cubic Ca2SbPO6 [Fm-3m] (at 12 GPa) was studied in PBE, where its lattice constant a equals 7.691 Å, its density equals 4.802 g/cm³, its mean distance to the nearest neighbour equals 1.951 Å, its shortest distance from Sb to its first shell of neighbours equals 2.144 Å, its longest distance from Sb to its first shell of neighbours equals 2.144 Å and its change in volume equals -6.476 %.

GaAlO3 [Cm] (+2.25% biaxial strain in the (001) plane) was studied in PBE, where its computed band gap equals 3.02 eV. When GaAlO3 (alloy, R-3c) is measured, the band gap is 6.45 eV (film, XPS energy-loss onset).